First-principles data

CuPt-ordered In0.5Ga0.5P was studied in GGA-PBEsol, where its bulk elastic modulus equals 73 GPa. Within GGA-PBEsol, zinc-blende LiI (space group F-43m) is found to have a bulk elastic modulus of 16 GPa. In experiments on LiI (rock salt, Fm-3m), the bulk modulus is 18.83 GPa (single crystal, from stiffness constants). Sn3WO8 (space group Immm) was studied in GGA-PBEsol, where its bulk elastic modulus equals 162 GPa. InAl3P4 (space group I-42m) was studied in PET-OMAD-S (machine-learned potential), where its bulk elastic modulus equals 78 GPa. Within GGA-PBEsol, BaScGeH (space group P-6m2) is found to have a bulk elastic modulus of 50 GPa. hcp Hf (space group P63/mmc) (at 6 GPa) was studied in GGA-PBEsol, where its bulk elastic modulus equals 135 GPa. Experiment gives Hf (P63/mmc) at ambient pressure a bulk modulus of 109 GPa. Within r²SCAN, TaW3 (space group Cmmm) is found to have a bulk elastic modulus of 288 GPa. delafossite CuAlO2 (space group R-3m) was studied in GGA-PBEsol, where its bulk elastic modulus equals 182 GPa. In the lab, CuAlO2 (R-3m) shows a bulk modulus of 200 GPa (high-pressure X-ray diffraction). Within r²SCAN, Ti3CdC (space group Pm-3m) is found to have a bulk elastic modulus of 155 GPa. fcc Ir (space group Fm-3m) was studied in LDA, where its bulk elastic modulus equals 404 GPa. In experiments on it, the bulk modulus is 355 GPa (fcc, 300 K). Within GGA-PBEsol, SrGaGeH (space group P3m1) (+1.5% (0001) biaxial strain) is found to have a bulk elastic modulus of 46 GPa. rock-salt thallium bromide (space group Fm-3m) was studied in PET-OMAD-S (machine-learned potential), where its bulk elastic modulus equals 22 GPa. Experiment gives TlBr (CsCl type, Pm-3m) a bulk modulus of 22.4 GPa (300 K, adiabatic). Au (gold) (P = 1.5 GPa) was studied in GGA-PBEsol, where its bulk elastic modulus equals 185 GPa. Experiment gives Au (fcc, Fm-3m) at ambient pressure a bulk modulus of 166 GPa. InN (indium nitride) ([11-20] axis strained uniaxially by +2.4%) was studied in GGA-PBEsol, where its bulk elastic modulus equals 130 GPa. Experiment gives unstrained InN (P63mc) a bulk modulus of 126 GPa (powder). CsCl-type VMn was studied in GGA-PBEsol, where its bulk elastic modulus equals 266 GPa. TiMo3 (space group P2/m) was studied in EAM (force field), where its bulk elastic modulus equals 205 GPa. elpasolite cesium sodium yttrium fluoride was studied in PET-OMAD-S (machine-learned potential), where its bulk elastic modulus equals 36 GPa. Ta3Au (space group Fm-3m) was studied in PET-OMAD-S (machine-learned potential), where its bulk elastic modulus equals 200 GPa. Within PET-OMAD-S (machine-learned potential), CaRh2P2 (space group I4/mmm) is found to have a bulk elastic modulus of 140 GPa. Within revPBE+D3, CaCl2 (calcium chloride) (space group Fm-3m) is found to have a bulk elastic modulus of 41 GPa. Within PET-OMAD-S (machine-learned potential), Mg8Sn3Si (space group Pm-3m) is found to have a bulk elastic modulus of 41 GPa. RuCuAl2 (space group P4/mmm) was studied in GGA-PBEsol, where its bulk elastic modulus equals 172 GPa. Within PET-OMAD-S (machine-learned potential), TiAgAl2 (space group P4/mmm) is found to have a bulk elastic modulus of 108 GPa. Within GGA-PBEsol, VAs (vanadium arsenide) (space group P6_3/mmc) is found to have a bulk elastic modulus of 159 GPa. TaTiMo2 (space group Fm-3m) was studied in GGA-PBEsol, where its bulk elastic modulus equals 214 GPa. WMoGe2Si2 (space group P4/mmm) was studied in r²SCAN, where its bulk elastic modulus equals 203 GPa. Within GGA-PBEsol, SrHg (space group Pm-3m) is found to have a bulk elastic modulus of 34 GPa. Within PET-OMAD-S (machine-learned potential), B2AsN (space group P-4m2) is found to have a bulk elastic modulus of 196 GPa. Within GGA-PBEsol, cubic Na3Sb (space group Fm-3m) is found to have a bulk elastic modulus of 23 GPa. B2 CaHg was studied in GGA-PBEsol, where its bulk elastic modulus equals 43 GPa. Within GGA-PBEsol, PdAgSn2 (space group P-3m1) is found to have a bulk elastic modulus of 93 GPa. omega-titanium was studied in GGA-PBEsol, where its bulk elastic modulus equals 120 GPa. In experiments on it, the bulk modulus is 111 GPa (polycrystal, resonant ultrasound).